Calculated properties

| Formula | Symmetry | System | Theory | Remark | Result | experiment |
|---|---|---|---|---|---|---|
| orthorhombic Pb3SnS4 | Pmn2_1, no. 31 | substitutional Se impurity at the S site (site 2 of 3), site fraction 1/16 | r2SCAN0 | - | computed maximum gap around the Fermi energy 1.547 eV; computed HOMO-LUMO energy gap ΔEHL 1.547 eV | - |
| monoclinic BaScCuTe3 | P2_1/m, no. 11 | substitutional Br impurity at the Te site (next to 3 Sc), site fraction 1/18 | r²SCAN | - | computed maximum gap around the Fermi energy 0.442 eV; computed HOMO-LUMO energy gap ΔEHL 0.000 eV | - |
| rhombohedral MgCd5S2Se4 | R3, no. 146 | substitutional In impurity at the Cd site (next to 1 S and 3 Se), site fraction 1/10 | HSE | - | computed maximum gap around the Fermi energy 1.571 eV; computed HOMO-LUMO energy gap ΔEHL 0.000 eV | - |
| trigonal KAgSiF6 | P312, no. 149 | substitutional Ca impurity at the Ag site, site fraction 1/6 | HSE | - | computed maximum gap around the Fermi energy 5.045 eV; computed HOMO-LUMO energy gap ΔEHL 0.000 eV | - |
| orthorhombic YSc2N3 | Pmmn, no. 59 | substitutional C impurity at the N site (next to 4 Sc and 2 Y), doped with 4.17% carbon | HSE | doubtful: the run may have ended in a false, metastable or unconverged electronic or spin state | computed maximum gap around the Fermi energy 0.557 eV; computed HOMO-LUMO energy gap ΔEHL 0.000 eV; net spin magnetic moment per cell 0.250 μB; highest spin magnetic moment among all atomic sites 0.080 μB | - |
| Ge6SSe3Te2 | P1 | Sb substituting for Te (site 2 of 2), 1 in 8 | HSE | - | computed maximum gap around the Fermi energy 0.489 eV; computed HOMO-LUMO energy gap ΔEHL 0.000 eV | - |
| alpha-NiMoO4 | - | substitutional W impurity at the Mo site (site 1 of 2), doped with 25% tungsten | GGA-PBEsol | - | computed maximum gap around the Fermi energy 0.959 eV; computed HOMO-LUMO energy gap ΔEHL 0.959 eV | undoped NiMoO4 (C2/m): band gap = 2.2 eV |
| tetragonal AlBN2 | P-4m2, no. 115 | neutral missing B atom, 32 atoms per supercell | HSE | doubtful: a hybrid seldom loses a moment, so this one has probably kept a false state from its start | computed maximum gap around the Fermi energy 2.024 eV; computed HOMO-LUMO energy gap ΔEHL 0.000 eV; net spin magnetic moment per cell 0.000 μB; highest spin magnetic moment among all atomic sites 0.000 μB | - |
| MgMoF5 | C2/c | - | RS-DDH | not the ground state | computed maximum gap around the Fermi energy 5.829 eV; computed HOMO-LUMO energy gap ΔEHL 5.829 eV; highest spin magnetic moment among all atomic sites 2.631 μB | - |
| monoclinic Cd4SiSe6 | Cc, no. 9 | substitutional In impurity at the Si site, site fraction 1/4 | HSE | - | computed maximum gap around the Fermi energy 0.753 eV; computed HOMO-LUMO energy gap ΔEHL 0.000 eV; highest spin magnetic moment among all atomic sites 0.335 μB | undoped Cd4SiSe6 (Cc): band gap = 1.74 eV (single crystal, direct, photocurrent quantum yield spectra) |
| orthorhombic BaSi2 | Pnma, no. 62 | - | HSE | - | computed maximum gap around the Fermi energy 1.104 eV; computed HOMO-LUMO energy gap ΔEHL 1.104 eV | band gap = 1.3 eV |
| monoclinic ordered Cd0.375Hg0.625Te | Cm, no. 8 | substitutional P impurity at the Te site (site 6 of 8), site fraction 1/16 | HSE | - | computed maximum gap around the Fermi energy 0.420 eV; computed HOMO-LUMO energy gap ΔEHL 0.000 eV | - |
| monoclinic K2Cd2STe2 | C2/m, no. 12 | - | PBEsol+D3 | - | computed maximum gap around the Fermi energy 1.408 eV; computed HOMO-LUMO energy gap ΔEHL 1.408 eV | - |
| orthorhombic HHgOF | P2_12_12_1, no. 19 | substitutional Zn impurity at the Hg site, site fraction 1/8 | LDA | - | computed maximum gap around the Fermi energy 1.238 eV; computed HOMO-LUMO energy gap ΔEHL 1.238 eV | - |
| orthorhombic ordered ZrBr2.5Cl0.5 | Amm2, no. 38 | substitutional Ti impurity at the Zr site, site fraction 1/8 | B3PW91 | doubtful: the k-mesh, or the interpolation on it, may be too coarse | computed maximum gap around the Fermi energy 0.621 eV; computed HOMO-LUMO energy gap ΔEHL 0.000 eV | - |
| trigonal Cs3Cl2Br | P-3m1, no. 164 | substitutional S impurity at the Br site, site fraction 1/4 | DD-RSH-CAM | doubtful | computed maximum gap around the Fermi energy 4.164 eV | - |
| orthorhombic SbSeI | Pnma, no. 62 | substitutional Te impurity at the I site, doped with 12.5% tellurium | B3LYP | - | computed maximum gap around the Fermi energy 0.954 eV; net spin magnetic moment per cell 1 μB; highest spin magnetic moment among all atomic sites 0.425 μB | undoped SbSeI (SbSI type, Pnma): band gap = 1.61 eV |
| CdZn7O8 | P3m1 | La substituting for Cd, 1 in 4 | GGA-PBEsol | doubtful | computed maximum gap around the Fermi energy 0.241 eV | - |
| tetragonal Cu3PSe4 | I-42m, no. 121 | - | HISS | - | computed maximum gap around the Fermi energy 1.862 eV; computed HOMO-LUMO energy gap ΔEHL 1.862 eV | Cu3PSe4 (Pmn21): band gap = 1.35 eV (optical band gap) |
| ScGa3Al3N7 | Cm | S substituting for N (site 3 of 7), 1 in 21 | HSE | - | computed maximum gap around the Fermi energy 2.762 eV; computed HOMO-LUMO energy gap ΔEHL 0.828 eV; net spin magnetic moment per cell 1 μB; highest spin magnetic moment among all atomic sites 0.089 μB | - |
| ferroelectric RbH2PO4 | Fdd2 | neutral H vacancy, 32-atom cell | MVS | - | computed maximum gap around the Fermi energy 5.798 eV; computed HOMO-LUMO energy gap ΔEHL 0.602 eV | - |
| monoclinic ordered Mg0.5Cd0.5S0.5Se0.5 | Cm, no. 8 | neutral missing Mg atom (next to 1 S and 3 Se), 36 atoms per supercell | HISS | - | computed maximum gap around the Fermi energy 2.142 eV; net spin magnetic moment per cell 2 μB; highest spin magnetic moment among all atomic sites 0.444 μB | - |
| tetragonal Ag2CuPS4 | I-4, no. 82 | substitutional As impurity at the P site, site fraction 1/4 | GW (G0W0@r2SCAN) | - | computed maximum gap around the Fermi energy 1.739 eV; computed HOMO-LUMO energy gap ΔEHL 1.739 eV | - |
| tetragonal ordered Sc0.8Ga0.2N | I4/mmm, no. 139 | substitutional In impurity at the Sc site (site 2 of 2), site fraction 1/20 | AK13 | - | computed maximum gap around the Fermi energy 1.089 eV; computed HOMO-LUMO energy gap ΔEHL 1.089 eV | - |
| theta-Al2O3 | C2/m | - | r2SCAN+rVV10 | - | computed maximum gap around the Fermi energy 5.542 eV; computed HOMO-LUMO energy gap ΔEHL 5.542 eV | band gap = 7.4 eV (θ) |
| ilmenite-type CuVO3 | R-3, no. 148 | substitutional Sb impurity at the vanadium site, site fraction 1/8 | HSE | - | computed maximum gap around the Fermi energy 1.464 eV; computed HOMO-LUMO energy gap ΔEHL 1.464 eV | - |
| 2H β-CuCNS | - | substitutional Ca impurity at the Cu site, site fraction 1/8 | r2SCAN+rVV10 | - | computed maximum gap around the Fermi energy 2.037 eV; computed HOMO-LUMO energy gap ΔEHL 0.000 eV | undoped CuCNS (P63mc): band gap = 3.6 eV |
| orthorhombic Ba3Ti2PbO9 | Amm2, no. 38 | neutral Pb on the Ba site (site 1 of 2), 30 atoms per supercell | MS-B86bl | - | computed maximum gap around the Fermi energy 1.029 eV; computed HOMO-LUMO energy gap ΔEHL 1.029 eV | - |
| triclinic ordered In0.8Al0.2As0.2Sb0.8 | P1, no. 1 | substitutional Ga impurity at the In site (site 4 of 4), site fraction 1/12 | HSE | - | computed maximum gap around the Fermi energy 0.533 eV; computed HOMO-LUMO energy gap ΔEHL 0.533 eV | - |
| tetragonal Mg3BN3 | P4/mmm, no. 123 | substitutional Ga impurity at the B site, site fraction 1/8 | GGA-PBEsol | - | computed maximum gap around the Fermi energy 0.444 eV; computed HOMO-LUMO energy gap ΔEHL 0.073 eV | - |
| rhombohedral Ga4Al2N5P | R3, no. 146 | - | HSE | - | computed maximum gap around the Fermi energy 3.024 eV; computed HOMO-LUMO energy gap ΔEHL 3.024 eV | - |
| Ag2B2SSe3 | C2 | - | RS-DDH | - | computed maximum gap around the Fermi energy 2.463 eV; computed HOMO-LUMO energy gap ΔEHL 2.463 eV | - |